How well do first-principles methods describe tetragonal CsO2 (I4/mmm)?

Volume. Measurements give 24.55 Å³/atom (diffraction). Calculations give 22.25 Å³/atom with GGA-PBEsol, 26.43 Å³/atom with revPBE, 22.73 Å³/atom with optB86b-vdW, 24.4 Å³/atom with MACE-MPA-0 (a learned potential that was trained on PBE), at its own relaxed structure and not DFT's, 24.49 Å³/atom with HSE06, 23.35 Å³/atom with LAK, 25.97 Å³/atom with BEEF-vdW, 22.75 Å³/atom with PET-MAD-S 1.6 (machine-learned potential), 20.58 Å³/atom with LDA, 24.4 Å³/atom with GGA-PBE, 24.43 Å³/atom with PBE0, 23.08 Å³/atom with r²SCAN, 25.7 Å³/atom with MS-PBEl and 22.13 Å³/atom with PET-OMAD-S (machine-learned potential).

Highest zone-center phonon (calculated without LO-TO splitting). In the lab it is 1136 cm⁻¹ (single crystal, Raman), 1137 cm⁻¹ (300 K, Raman) and 1134 cm⁻¹ (powder, 295 K, Raman). Calculations give 1204 cm⁻¹ with LDA, 1158 cm⁻¹ with PET-OMat-S (machine-learned potential), 1176 cm⁻¹ with MACE-MPA-0 (machine-learned potential), 1111 cm⁻¹ with optB88-vdW, 1187 cm⁻¹ with PET-OMAD-S (machine-learned potential), 1192 cm⁻¹ with r²SCAN, 1189 cm⁻¹ with GGA-PBEsol and 1109 cm⁻¹ with SevenNet-l3i5 (machine-learned potential).

Density. Experiment gives 3.8 g/cm³ (tetragonal) and 3.77 g/cm³ (tetragonal, 298 K). Calculations give 3.74 g/cm³ with GGA-PBE, 3.954 g/cm³ with r²SCAN and 4.102 g/cm³ with GGA-PBEsol.

Formation energy. Experiment gives -286 kJ/mol, or -0.988 eV/atom (formation enthalpy, 298 K), -295 kJ/mol, or -1.02 eV/atom (formation enthalpy, CaC2 type) and -137.64 kcal/mol for Cs2O4, or -0.99478 eV/atom (formation enthalpy). Calculations give -0.841 eV/atom with HSE06, -0.985 eV/atom with LAK, -0.868 eV/atom with GGA-PBE, -0.918 eV/atom with r2SCAN0, -0.982 eV/atom with vdW-DF-cx, -0.938 eV/atom with r2SCANh, -0.896 eV/atom with BLYP, -1.12 eV/atom with LDA, -0.916 eV/atom with B3LYP, -0.873 eV/atom with PET-OMat (a learned potential that was trained on PBE), at its own relaxed structure and not DFT's, -0.85 eV/atom with PBE0, -0.942 eV/atom with r²SCAN, -1.033 eV/atom with vdW-DF3-opt2 and -0.915 eV/atom with GGA-PBEsol.

Lattice constant a. In the lab it is 6.28 Å (tetragonal, powder X-ray diffraction). Calculations give 4.346 Å with rVV10, 4.342 Å with vdW-DF-cx, 4.413 Å with AM05, 4.339 Å with optB86b-vdW, 4.37 Å with r²SCAN, 4.464 Å with GGA-PBE, 4.54 Å with BEEF-vdW, 4.203 Å with LDA, 4.323 Å with GGA-PBEsol, 4.329 Å with vdW-DF3-opt2, 4.556 Å with BLYP, 4.61 Å with revPBE, 4.381 Å with r2SCAN+D3 and 4.349 Å with optB88-vdW.

Lattice constant c. In the lab it is 7.324 Å (295 K, synchrotron X-ray powder diffraction) and 7.28 Å. Calculations give 7.35 Å with GGA-PBE, 7.385 Å with r2SCAN+D3, 7.562 Å with BEEF-vdW, 7.293 Å with PBE+D3, 7.251 Å with rev-vdW-DF2, 7.215 Å with vdW-DF3-opt2, 7.251 Å with r²SCAN, 7.431 Å with revPBE+D3, 7.243 Å with optB86b-vdW, 7.677 Å with RPBE, 7.143 Å with GGA-PBEsol, 7.298 Å with LAK, 6.989 Å with LDA and 7.614 Å with revPBE.